Computed values

formula; space group; method; remark; volume [Å³ per atom]; experiment
NaCl-type CeN; -; r2SCAN+D4; -; 16.2; volume 15.73 Å³/atom (diffraction)
IrSi₃; P6₃mc, hexagonal; rev-vdW-DF2; -; 15.7; volume 13.57 Å³/atom (diffraction)
MgCu2-type Al₂La; -; MS2; -; 22.0; -
AlN; -; PBEsol, at 300 K with vibrations, on the crystal relaxed again in that; -; 10.6; volume 10.43 Å³/atom (diffraction)
MoF5; C2/m; PBE; it relaxed far from the starting structure; 19.8; volume 14.65 Å³/atom (diffraction)
CaGeO3 perovskite; Pnma; vdW-DF2; -; 11.4; volume 10.32 Å³/atom (diffraction)
rock-salt BaSe; Fm-3m; revPBE+D3; -; 35.5; volume 35.94 Å³/atom (diffraction)
Hg₃Tl₂Se₄; C2/c, monoclinic; PBE; -; 31.8; volume 27.26 Å³/atom (293 K, diffraction)
beta-MnS; -; SCAN; -; 21.1; volume 21.95 Å³/atom (diffraction)
Mn5Si3-type Zr₅Si₃; -; r2SCAN-L; -; 19.2; volume 18.71 Å³/atom (diffraction)
InP; -; MS2; -; 25.7; volume 25.27 Å³/atom (diffraction)
Ba₃P₃O₁₀Cl; Pca2₁, orthorhombic; PBE+D3; -; 16.7; volume 16.64 Å³/atom (293 K, diffraction)
Ba2YCu4O8; Cmmm; r2SCAN+U; -; 13.6; volume 13.49 Å³/atom (295 K, diffraction)
PbCl2-type ThS2; Pnma; PBE0; -; 22.3; volume 22.29 Å³/atom (diffraction)
rhombohedral perovskite AlLaO₃; -; revTPSS; -; 10.9; volume 11.05 Å³/atom (diffraction)
ferroelectric NaNO₂; -; HSEsol; -; 12.9; volume 13.83 Å³/atom (diffraction)